DFT results

Task: estimate the r2SCAN result for Ca3ZnO4 (calcium zinc oxide) (Cmmm) ([001] axis strained by -2.4%, remaining dimensions unchanged).
Answer: mean nearest-neighbour distance 2.272 Å, d_min(Zn–first shell) 2.217 Å and longest Zn bond length in the first coordination shell 2.361 Å

Task: estimate the PBEsol result for RbKCsRhH6 (P3m1).
Answer: c33 42.22 GPa, c44 2.76 GPa, νH 0.257, isotropic aggregate VP 2.692 km/s, S-wave velocity of the polycrystalline material 1.540 km/s and Debye temperature from elastic constants 181.0 K

Task: estimate the PBEsol result for RbNaLi2Se2 (rubidium sodium lithium selenide) (P4mm).
Answer: volume 23.9 Å^3/atom

Task: estimate the MACE-MPA-0+D3(BJ) (machine-learned potential) result for NaGaSTe (Cc) (remark: doubtful: it relaxed to a cell whose proportions differ from the given one's by over 8%).
Answer: G_VRH 12.58 GPa, polycrystalline Young's modulus (Hill) 32.93 GPa, νH 0.309, isotropic aggregate VP 3.380 km/s, S-wave velocity of the polycrystalline material 1.777 km/s and Debye temperature from elastic constants 198.9 K

Q: What does PET-OMAD-S (machine-learned potential) give for CuGaGe (copper gallium germanide) (F-43m)?
A: The bulk modulus B0 is 85 GPa.

Task: estimate the r2SCAN result for TaNb3C2P2 (P3m1).
Answer: average DOS within approximately ±0.2 eV of the Fermi level 0.320 states/eV per atom

Task: estimate the r2SCAN result for Rb2SrCd2S4 (rubidium strontium cadmium sulfide) (C2/m) (biaxially strained by -1% in the (001) plane).
Answer: longest Rb bond length in the first coordination shell 4.224 Å and perpendicular strain ε⊥ along the (001) normal 0.548 %

Q: What does PET-OMAD-S (machine-learned potential) give for Ti2TaW5 (C2/m) (remark: without LO-TO splitting)?
A: The maximum zone-center phonon frequency (no LO-TO splitting) is 291 1/cm.

Task: estimate the r²SCAN+D3(BJ)-ATM result for Ag2InGaTe4 (silver indium gallium telluride) (I-42m) (remark: doubtful: the gap is so narrow that the bands may be inverted).
Answer: hole effective mass mh* harmonically averaged over directions 0.096 m0

Q: What does PBEsol give for TiNb5In2 (I4/mmm)?
A: The calculated bandgap energy is 0.00 eV.

Q: What does LDA give for the La-Sc compound La2Sc (Cmcm)?
A: The volume is 29.2 Å^3/atom.

Q: What does WC give for the V-Pd-Pt compound V2Pd5Pt (I4/mmm) (remark: not the ground state)?
A: The average DOS within approximately ±0.2 eV of the Fermi level is 1.177 states/eV per atom, the degree of spin polarisation around EF is 86.29 % and the maximum atom-resolved spin moment is 1.325 Bohr magnetons.

Task: estimate the r2SCAN result for B4N3P (P3m1) (remark: doubtful).
Answer: ρph(300 K) in the ab plane 45.96 μΩ-cm, ρc (phonon-limited, 300 K) 74.62 μΩ-cm, λ 0.197 and electron mean free path λ (300 K) 18.60 nm

Task: estimate the HSE06 result for CoGaS (cobalt gallium sulfide) (Pmn21) (at the lattice parameters of IrGaS) (remark: doubtful).
Answer: calculated bandgap energy 0.32 eV

Task: estimate the r²SCAN+D4 result for β-Si3N4.
Answer: volume 10.3 Å^3/atom
Experimentally, it has a volume of 10.42 Å³/atom (diffraction).

Q: What does r²SCAN+D3(BJ) give for Sb4O2S2TeSe (Cm) (-2% [010] uniaxial strain)?
A: The lattice parameter a is 11.55 Å, the unit-cell parameter b is 4.019 Å, the c lattice constant is 10.48 Å, the volumetric mass density is 5.568 g/cm^3, the mean nearest-neighbour distance is 2.337 Å and the d_min(S–first shell) is 2.432 Å.

Task: estimate the r2SCAN result for SrYAgSe3 (Cmcm).
Answer: volumetric mass density 5.595 g/cm^3, mean nearest-neighbour distance 2.743 Å, lattice parameter a 4.182 Å, unit-cell parameter b 13.82 Å, c lattice constant 10.71 Å and average Y-site bond length (6 nearest neighbors) 2.923 Å

Task: estimate the HSE12 result for the Pt-Ni-Al compound Pt2NiAl (P4/mmm).
Answer: lowest ω_opt(Γ) (< 0 if imaginary) 92.35 1/cm

Q: What does PBEsol give for RbNa2AgO2 (rubidium sodium silver oxide) (Pnnm) (at the lattice parameters of RbNa2AuO2)?
A: The lowest ω_opt(Γ) (< 0 if imaginary) is 42.25 1/cm.

Task: estimate the PBEsol result for PbTi4O9 (lead titanium oxide) (C2) (at the lattice parameters of PbGe4O9).
Answer: calculated bandgap energy 2.79 eV

Q: What does HSE06 give for the V-Co-Al compound VCo3Al2 (P4/mmm) (+1.2% [001] uniaxial strain)?
A: The calculated bandgap energy is 0.00 eV.

Q: What does MACE-MPA-0 (machine-learned potential) give for Mg2SnGeO6 (R3)?
A: The G_VRH is 80.56 GPa, the polycrystalline Young's modulus (Hill) is 205.0 GPa, the highest Γ-point phonon frequency of the simulation cell is 633.5 1/cm, the νH is 0.272, the isotropic aggregate VP is 7.093 km/s and the S-wave velocity of the polycrystalline material is 3.968 km/s.

Q: What does SCAN give for Li6Ag2B (lithium silver boride) (Fm-3m) (at the lattice parameters of Pd6Ag2B)?
A: The average DOS within approximately ±0.2 eV of the Fermi level is 0.382 states/eV per atom.

Task: estimate the PBEsol result for Ba2CoAl (R3m).
Answer: enthalpy of formation 0.02 eV atom⁻¹